First-principles data

## hexagonal TiB2
revPBE+D3 results
elastic stiffness c33: 489 GPa
elastic stiffness c44: 302 GPa
elastic stiffness c66: 322 GPa
experimental value: C33 = 454.5 GPa (single crystal, 300 K, rectangular parallelepiped resonance), C44 = 250 GPa (hexagonal, single crystal, 298 K), C66 = 299 GPa (single crystal, 300 K, rectangular parallelepiped resonance)

## BaZnF4 (barium zinc fluoride) (Cmc21, no. 36)
r2SCAN+D3 results
elastic stiffness c33: 86.8 GPa
elastic stiffness c44: 20.3 GPa
elastic stiffness c66: 30.3 GPa

## V6O13 (vanadium oxide) (C2/m, no. 12)
r2SCAN+D3 results
elastic stiffness c33: 286 GPa
elastic stiffness c44: 63.9 GPa
elastic stiffness c66: 54.9 GPa

## gamma-Ge3N4
optB88-vdW results
elastic stiffness c33: 348 GPa
elastic stiffness c44: 215 GPa
elastic stiffness c66: 215 GPa